Al<sub>4</sub>P<sub>2</sub>BiSb (P-4m2) by HSE06 -> calculated direct band gap 0.964 eV
AlSb<sub>2</sub>O<sub>4</sub>Br (P4/mmm) by r2SCAN -> optical absorption threshold at 10 per micron 3.318 eV, reflectivity R(λ = 589 nm) 20.03 %, optical constant n at 589 nm 2.620, Im(ñ) at 589 nm 0.021, optical constant n at 193 nm 1.762, Im(ñ) at 193 nm 2.054
Ba<sub>4</sub>TeO<sub>3</sub> (Pm-3m) by PBEsol -> bulk modulus 49 GPa
YHfTaO<sub>6</sub> (P4<sub>2</sub>nm) by r²SCAN+D3(BJ)-ATM -> E<sub>form</sub> -3.59 eV per atom
HfTi<sub>2</sub>Ga (P4/mmm) by PBEsol (remark: doubtful) -> average band velocity magnitude at E<sub>F</sub> 2.307 10⁵ m/s
Sr2CAs2ClBr (Cm), -1.5% uniaxial strain along [010] by HSE06 -> calculated bandgap 1.83 eV
AlB2-type TiB<sub>2</sub> by MS2 (remark: doubtful: it includes the strain energy of another functional's geometry) -> E<sub>form</sub> -1.06 eV per atom; vs expt.: formation enthalpy -292.9 kJ/mol, or -1.012 eV/atom (298 K)
SnGeSi (C2/m), biaxially strained by -2.4% in the (100) plane by r2SCAN -> unit-cell edge length a 13.84 Å, b-axis length 4.046 Å, c lattice constant 5.770 Å, ρ 4.943 g/cc, ⟨d<sub>NN</sub>⟩ 2.452 Å, shortest center-to-vertex distance in the Sn coordination polyhedron 2.579 Å
Ba<sub>2</sub>BiNbO<sub>6</sub> (R-3), biaxially strained by +2% in the (0001) plane by MS1 -> strain energy per atom 8.231 meV atom⁻¹, direction-averaged in-plane stress σ<sub>ip</sub> (positive for tension) 4.367 GPa
Ti<sub>6</sub>AlGaC<sub>2</sub> (Fm-3m) by PBEsol -> E<sub>form</sub> -0.67 eV per atom
BaCuPF (P4/nmm), fixed BaMnPF cell by HSE06 -> calculated bandgap 0.00 eV
wurtzite BP by r2SCAN -> cell volume per atom 11.7 Å^3/atom; vs expt.: BP (F-43m): volume 11.68 Å³/atom (diffraction)
Mg<sub>2</sub>ZnCdTe<sub>4</sub> (Pm) by SevenNet-l3i5 (machine-learned potential) -> cell volume per atom 33.8 Å^3/atom
Mg<sub>2</sub>ScCu (P4mm) by PBEsol -> lowest Γ-point phonon frequency excluding acoustic modes (imaginary reported as negative) 141.7 cm⁻¹, ab-plane electron-phonon resistivity at 300 K 11.22 μΩ-cm, phonon-limited electrical resistivity ρ<sub>c</sub> at 300 K 13.92 μΩ-cm, e-ph coupling constant 0.285, mean free path of electrons at 300 K 9.817 nm
TaGaSeCl<sub>4</sub> (C2), -2% [100] uniaxial strain by LDA -> calculated bandgap 1.60 eV
LiCd<sub>2</sub>AlS<sub>4</sub> (I-42m) by r2SCAN -> harmonic mean of the directional hole effective masses 0.572 m₀
Sr<sub>2</sub>In<sub>2</sub>PAs (P-6m2) by PBEsol -> density of states within about 0.2 eV of the Fermi energy 0.623 states/eV per atom
CaAs<sub>2</sub>S<sub>4</sub> (R-3m) by HSE06+D3(BJ) -> calculated bandgap 1.72 eV
AgFeSb (P4/nmm) by HSE06 -> cell volume per atom 19.2 Å^3/atom
BaTiN2 (No. 122) by r²SCAN-L -> cell volume per atom 17.0 Å^3/atom
Ti<sub>2</sub>FeIr<sub>2</sub>CuGa<sub>2</sub> (P-4m2) by r2SCAN (remark: without LO-TO splitting) -> highest optical phonon frequency at Γ 321 cm⁻¹
TiVGe (P-62m) by PBEsol+SOC -> net spin moment 0.23 μ_B/atom
Cd3GeN (Pm-3m) by r2SCAN -> ρ 7.450 g/cc, ⟨d<sub>NN</sub>⟩ 2.466 Å, unit-cell edge length a 4.554 Å, average nearest-neighbor distance at the 2-coordinate Cd site 2.277 Å
BaSrHgAs<sub>2</sub> (Cmc2<sub>1</sub>) by PET-OMat-S (machine-learned potential) -> modulus of rigidity (Hill average) 21.35 GPa, E<sub>Hill</sub> 53.49 GPa, Poisson's ratio (Voigt–Reuss–Hill average) 0.253, longitudinal wave speed c<sub>L</sub> in a polycrystal 3.249 km s⁻¹, transverse sound velocity v<sub>t</sub> of the polycrystalline aggregate 1.869 km s⁻¹, elastic-constant Debye temperature T<sub>D</sub> 196.2 K
wurtzite SiC, biaxially strained by +1.6% in the (11-20) plane by r2SCAN -> unit-cell edge length a 3.109 Å, c lattice constant 5.129 Å, ρ 3.133 g/cc, ⟨d<sub>NN</sub>⟩ 1.893 Å, shortest center-to-vertex distance in the Si coordination polyhedron 1.893 Å, largest Si–ligand distance in the first coordination shell 1.924 Å; vs expt.: unstrained SiC (2H wurtzite, P63mc): density 3.2 g/cm³ (single crystal, X-ray density, X-ray diffraction); unstrained SiC (α, hexagonal, P63mc): a = 3.082, c = 5.039 Å
Mg<sub>3</sub>HgSe<sub>4</sub> (Pm-3m) by r2SCAN -> cell volume per atom 21.5 Å^3/atom
Co<sub>3</sub>IrPt<sub>8</sub> (C2/m) by AM05 (remark: doubtful: it includes the strain energy of another functional's geometry) -> ΔE<sub>mix</sub> vs. Immm IrPt<sub>2</sub> and Immm CoPt<sub>2</sub> -9.256 meV atom⁻¹
PtCu2Al (F-43m) by rSCAN -> calculated bandgap 0.00 eV
KLa<sub>2</sub>NbO<sub>6</sub> (C2/m), biaxially strained by -1% in the (001) plane by PBEsol -> cell volume per atom 15.3 Å^3/atom
MgGeO<sub>3</sub> ilmenite, -1% [0001] uniaxial strain by r2SCAN -> average transverse strain 0.169 %
MgAuCuGa (F-43m) by MACE-MPA-0 (machine-learned potential) -> cell volume per atom 15.9 Å^3/atom
Ca2AgAs (Fm-3m) by PBEsol (remark: without LO-TO splitting) -> highest optical phonon frequency at Γ 188 cm⁻¹